DFT-LDA run on wurtzite CdSe [P63mc], +2% biaxial strain in the (10-10) plane, other dimensions held (remark: without LO-TO splitting) finished: top optical phonon = 178 cm-1
r2SCAN meta-GGA run on orthorhombic BiCdPSi [I2₁2₁2₁], +2.4% uniaxial strain along [010] (remark: without LO-TO splitting) finished: top optical phonon = 415 cm-1
GGA-PBEsol run on SrZrSi2O7 [C2], -1% biaxial strain in the (001) plane (remark: without LO-TO splitting) finished: top optical phonon = 965 cm-1
HSE06 hybrid DFT run on orthorhombic GaInN₅Sc₃ [Imm2] (remark: without LO-TO splitting) finished: top optical phonon = 676 cm-1
r2SCAN meta-GGA run on monoclinic ClFO₆Sc₂Se₂ [Pm] (remark: without LO-TO splitting) finished: top optical phonon = 882 cm-1
PET-OMat-S (machine-learned potential) run on In4Al3As2P5 [R3m] (remark: without LO-TO splitting) finished: top optical phonon = 431 cm-1
PET-MAD-S 1.6 (machine-learned potential) run on cubic tricopper silicide [Pm3̄m], on the lattice of Cu3Ge (remark: without LO-TO splitting) finished: top optical phonon = 250 cm-1
CHGNet 0.3.0+D3(BJ) (machine-learned potential) run on 2H-SnS2 [P-3m1], -1.6% biaxial strain in the (10-10) plane (remark: without LO-TO splitting) finished: top optical phonon = 278 cm-1; vs experiment: unstrained SnS2 (P-3m1): highest zone-centre phonon 339 cm⁻¹ (single crystal, room-temperature far-infrared reflectivity)